zinc-blende HgSe (F-43m, cubic) / Stillinger-Weber (force field) / G_VRH 18.81 GPa / VRH-averaged elastic modulus E 50.32 GPa / C11 70.47 GPa / C12 42.16 GPa / C44 22.76 GPa / polycrystalline Poisson's ratio ν (Hill average) 0.337 [observed: shear modulus 14.8 GPa (isotropic average of measured elastic constants), C11 59.5 GPa (300 K, 10 MHz ultrasonic pulse-echo), C12 44 GPa (cubic), C44 22 GPa (single crystal, 298 K), Poisson's ratio 0.361 (isotropic average of measured elastic constants)]
monoclinic MnGeS₂ (C2/m, monoclinic) / GGA-PBE / theoretical density 4.276 g/cm^3 / nearest-neighbor distance averaged over all atoms 2.616 Å / lattice parameter along the a axis 6.474 Å / b-axis lattice constant 3.735 Å / cell parameter along the c axis 6.535 Å / lattice angle β of the conventional cell 109.5 degrees
trigonal LaYO₃ (P3m1, trigonal), (10-10) in-plane biaxial strain of +4.5% / LDA / E_strained − E_unstrained 18.89 meV/atom / average of the two in-plane principal stresses (tension taken as positive) 4.561 GPa
rhombohedral CrNbCN (R3m, rhombohedral) / GGA-PBEsol / enthalpy of formation -0.6 eV per atom
anti-K2NiF4-type Sr₄Sb₂O / MACE-MPA-0 (machine-learned potential) / G_VRH 26.60 GPa / VRH-averaged elastic modulus E 65.65 GPa / C11 81.10 GPa / C12 19.91 GPa / C13 22.48 GPa / C33 78.50 GPa
tetragonal NiPt₆Si (P4/mmm, tetragonal) / WC (remark: doubtful) / maximum spin magnetic moment on a single atom 0.443 Bohr magnetons
beta-Ge3N4 (P63/m), started as P63/m / PET-MAD-S 1.6+D3(BJ) (machine-learned potential) / enthalpy of formation -0.2 eV per atom [observed: Ge3N4 (phase not stated): formation enthalpy -65.27 kJ/mol (298 K)]
triclinic In₂GaAlP₄ (P1, triclinic), 58% unlike-species pairs, P1 ordering / r²SCAN (remark: doubtful: it includes the strain energy of another functional's geometry) / configurational energy relative to the ordered Cm structure containing 46% unlike pairs -11.45 meV/atom
B27-TiB, +4.5% shear, axes [001] and [010] / WC / density of states within about 0.2 eV of the Fermi energy 0.504 states/eV per atom
tetragonal ErNi₂Sb₂ (P4/nmm, tetragonal) / GGA-PBE / lattice parameter along the a axis 4.376 Å / cell parameter along the c axis 10.09 Å
Ba2MnNiO6 (P4/mmm), -1% uniaxial strain along [110] / GGA-PBE / magnetic moment per atom 0.4 Bohr magnetons per atom
tetragonal LaSmCuO₄ (I4mm, tetragonal) / MACE-MPA-0 (machine-learned potential) (remark: without LO-TO splitting) / highest phonon wavenumber at q = 0 (without LO–TO splitting) 482 cm^-1
trigonal InBSb₂ (P3m1, trigonal) / PET-OMAD-S (machine-learned potential) / enthalpy of formation 0.4 eV per atom
ScAlN2 (P4/mmm) / PET-OMat-S (machine-learned potential) / atomic volume 10 Å^3/atom
orthorhombic NbW₃Mo₂ (Amm2, orthorhombic), +2.25% uniaxial deformation along [010] / r²SCAN / atomic volume 16 Å^3/atom
ilmenite-type ZnGeO3 (R-3), +2% uniaxial strain along [1-100], other dimensions held / GGA-PBE (remark: doubtful) / hole effective mass (harmonic mean over directions) 2.843 m₀
rhombohedral CdZnSe₂ (R3m, rhombohedral) / GGA-PBE / lattice parameter along the a axis 4.203 Å / cell parameter along the c axis 20.76 Å / theoretical density 5.267 g/cm^3 / nearest-neighbor distance averaged over all atoms 2.531 Å
monoclinic BiSbNb₂Cl₁₆ (C2, monoclinic), +1% uniaxial deformation along [010] / GGA-PBE / theoretical energy band gap 1.6 eV
Li2Be2CTe (P4mm), at 5 GPa / PW91 / theoretical energy band gap 0.0 eV
orthorhombic B₄N₃P (Pmm2, orthorhombic) / PET-OMAD-S (machine-learned potential) / enthalpy of formation -0.8 eV per atom
hexagonal B₂NP (P-6m2, hexagonal) / rVV10 / C44 6.75 GPa / polycrystalline Poisson's ratio ν (Hill average) 0.309
orthorhombic Bi₃AlO₆ (Imm2, orthorhombic) / GGA-PBEsol / theoretical density 8.705 g/cm^3 / nearest-neighbor distance averaged over all atoms 2.070 Å / lattice parameter along the a axis 3.330 Å / b-axis lattice constant 11.86 Å / cell parameter along the c axis 7.246 Å / average distance from the Bi site to its first coordination shell 2.373 Å
orthorhombic IrNiCu₂Al₄ (Pmmm, orthorhombic) / PET-OMat-S (machine-learned potential) / bulk modulus K 148 GPa
orthorhombic Ba₂YInSe₅ (Cmc2₁, orthorhombic), under biaxial strain of +1% in the (001) plane, other dimensions fixed / LDA / conduction-band effective mass 0.20 m₀
cubic GeSi₇ (P-43m, cubic), (001) in-plane biaxial strain of -0.75% / GGA-PBEsol / atomic volume 20 Å^3/atom
hexagonal MnVS₄ (P-6m2, hexagonal) / PBE+D3(BJ) / theoretical density 4.081 g/cm^3 / nearest-neighbor distance averaged over all atoms 2.298 Å / lattice parameter along the a axis 3.093 Å / cell parameter along the c axis 11.50 Å / avg. NN distance at the Mn site (6 neighbors) 2.270 Å
trigonal CaMg₂Bi₂ (P-3m1, trigonal) / r²SCAN / atomic volume 30 Å^3/atom [observed: volume 29.76 Å³/atom (diffraction)]
InGa3B4O12 (R32), -2.4% biaxial strain in the (0001) plane, other dimensions held / MACE-MPA-0+D3(BJ) (machine-learned potential) / E_strained − E_unstrained 20.33 meV/atom / average of the two in-plane principal stresses (tension taken as positive) -14.95 GPa
rhombohedral ScLuAlInO₆ (R3, rhombohedral) / SevenNet-0 (machine-learned potential) / C44 42.04 GPa / polycrystalline Poisson's ratio ν (Hill average) 0.291 / longitudinal wave speed c_L in a polycrystal 6.041 km s⁻¹ / aggregate shear-wave velocity V_S 3.278 km s⁻¹ / Debye temperature from elastic wave velocities 465.1 K
tetragonal WVO₄ (I-4m2, tetragonal) / LAK / density of states within about 0.2 eV of the Fermi energy 0.400 states/eV per atom / spin polarization near E_F 85.04 % / maximum spin magnetic moment on a single atom 2.103 Bohr magnetons
monoclinic Mn₂PBr (Cm, monoclinic), in the unit cell of Mn₂PCl / HSE / maximum spin magnetic moment on a single atom 4.119 Bohr magnetons
monoclinic Ga₃Al₂P₅ (Cm, monoclinic) / LDA / atomic volume 20 Å^3/atom